Computed values

Q: What does hybrid DFT (HSE06) give for NiAs-type beryllium selenide?
A: The calculated Eg^dir is 3.296 eV.
As measured, BeSe (zincblende, F-43m) has a smallest direct gap of 5.5 eV (direct gap at zone centre).

Task: estimate the PBE+U result for Ba5MoCr4O15 (space group Amm2).
Answer: formation energy per atom -2.6 eV/atom

Q: What does DFT (PBE) give for GaAl2PAs2 (space group I-4m2) ((001) biaxial strain, ε = +3%) (remark: without LO-TO splitting)?
A: The maximum zone-center phonon frequency (no LO-TO splitting) is 384 1/cm.

Q: What does GFN1-xTB (tight binding) give for Bi3SbTe6 (space group Pm)?
A: The atomic volume is 30 Å³ per atom.

Q: What does PET-MAD-S 1.6 (machine-learned potential) give for chalcopyrite copper aluminum diselenide?
A: The atomic volume is 22 Å³ per atom.
As measured, CuAlSe2 (I-42d) has a volume of 21.54 Å³/atom (diffraction).

Q: What does AM05 give for Cu3Au-type HfRh3 ((001) biaxial strain, ε = -3.6%)?
A: The atomic volume is 14 Å³ per atom.
In the lab, unstrained HfRh3 (Pm-3m) shows a volume of 14.96 Å³/atom (diffraction).

Task: estimate the DFT (r2SCAN) result for LiTi3S6 (space group P-3m1) (remark: doubtful: it includes the strain energy of another functional's geometry).
Answer: formation energy per atom -1.6 eV/atom

Task: estimate the HSE06@PBE result for GeSiO4 (space group P6_3) (fixed SnSiO4 cell).
Answer: calculated band gap 5.2 eV

Task: estimate the DFT (LDA) result for LiNbO3-type ZnGeO3 (space group R3c) (+1% biaxial strain in the (10-10) plane).
Answer: atomic volume 9 Å³ per atom

Task: estimate the DFT (PBE) result for HgIn (space group R-3m) ((0001) biaxial strain, ε = -2.25%).
Answer: atomic volume 27 Å³ per atom
In the lab, unstrained HgIn (R-3m) shows a volume of 24.25 Å³/atom (diffraction).

Q: What does PET-MAD-S 1.6 (machine-learned potential) give for PbSi11 (space group Cm)?
A: The atomic volume is 22 Å³ per atom.

Q: What does PET-OMat-S (machine-learned potential) give for WVC2 (space group P3m1) (remark: without LO-TO splitting)?
A: The maximum zone-center phonon frequency (no LO-TO splitting) is 648 1/cm.